Simulation summary

cubic rhenium trioxide
functional: isotropic Eliashberg theory in PBEsol
superconducting transition temperature from isotropic Eliashberg theory: 0.0 K

hexagonal ZrBeB (space group No. 187)
functional: isotropic Eliashberg theory in PBEsol
superconducting transition temperature from isotropic Eliashberg theory: 0.5 K

LaThPt2Si2 (space group P-6m2)
functional: isotropic Eliashberg theory in PBEsol
superconducting transition temperature from isotropic Eliashberg theory: 5.6 K

NiAs-type titanium arsenide (space group No. 194)
functional: isotropic Eliashberg theory in PBEsol
superconducting transition temperature from isotropic Eliashberg theory: 0.0 K

hexagonal tungsten carbide (space group No. 187)
functional: isotropic Eliashberg theory in PBEsol
superconducting transition temperature from isotropic Eliashberg theory: 0.0 K
lab value: WC (cubic, Fm-3m): superconducting temperature 10 K (rapidly cooled from melt)

rhombohedral Ti3N2H (space group No. 160)
functional: isotropic Eliashberg theory in PBEsol
superconducting transition temperature from isotropic Eliashberg theory: 1.2 K

orthorhombic PdAsH (space group No. 74)
functional: isotropic Eliashberg theory in PBEsol
superconducting transition temperature from isotropic Eliashberg theory: 6.7 K

rhombohedral ZrNb7 (space group No. 166)
functional: isotropic Eliashberg theory in PBEsol
superconducting transition temperature from isotropic Eliashberg theory: 16.5 K

tetragonal CuAu5 (space group No. 123)
functional: isotropic Eliashberg theory in PBEsol
superconducting transition temperature from isotropic Eliashberg theory: 0.0 K

tetragonal LaIr2Ge2 (space group No. 139)
functional: isotropic Eliashberg theory in PBEsol
superconducting transition temperature from isotropic Eliashberg theory: 0.0 K
lab value: LaIr2Ge2 (P4/nmm): superconducting temperature 1.5 K

Sr3ReN4 (space group Fmm2)
functional: isotropic Eliashberg theory in PBEsol
superconducting transition temperature from isotropic Eliashberg theory: 3.4 K

hexagonal ZrOsP (space group No. 189)
functional: isotropic Eliashberg theory in PBEsol
superconducting transition temperature from isotropic Eliashberg theory: 18.1 K
lab value: superconducting temperature 7.4 K (C22 (Fe2P type))